DFT results

| Crystal | Space group | Functional | Mean atomic volume [Å³ per atom] | experimental value |
|---|---|---|---|---|
| barium beryllium manganese chloride BaBe2MnCl8 | R-3, No. 148 | r2SCAN+U | 22 | - |
| LiCoGaF6 | P42nm | r2SCAN+U | 11 | - |
| zinc indium rhodium oxide ZnInRhO4 | Imma, No. 74 | r2SCAN meta-GGA | 12 | - |
| Sr3Au2Sn4 intermetallic | C2/m, No. 12 | r2SCAN meta-GGA | 29 | - |
| Ni3Bi2 | Ibam | r2SCAN meta-GGA | 20 | - |
| C4H14Ga2N2Se5 | C2/c | r2SCAN+rVV10 | 13 | volume 13.22 Å³/atom (293 K, diffraction) |
| NbV6Sn6 intermetallic | P6/mmm, No. 191 | r2SCAN meta-GGA | 18 | - |
| yttrium tin telluride YSnTe3 | C2/m, No. 12 | r2SCAN+rVV10 | 33 | - |
| Zr2NbBi intermetallic | P4/mmm, No. 123 | r2SCAN meta-GGA | 22 | - |
| Mn8Ge2B3 | Pmmn, No. 59 | r2SCAN meta-GGA | 12 | - |
| ScZr4Ru5 intermetallic | P4/mmm, No. 123 | r2SCAN meta-GGA | 17 | - |
| CoMgSi2O6 | Pbca, No. 61 | r2SCAN+U | 10 | - |
| Sc2CuZn3 | Pmm2 | r2SCAN meta-GGA | 17 | - |
| AgSe2Cl | P21/c, No. 14 | r2SCAN+rVV10 | 25 | - |
| ordered Mg2.5Zn2.5Pd | Immm, No. 71 | r2SCAN meta-GGA | 17 | - |
| sodium silver fluoride NaAg4F7 | P1, No. 1 | r2SCAN meta-GGA | 14 | - |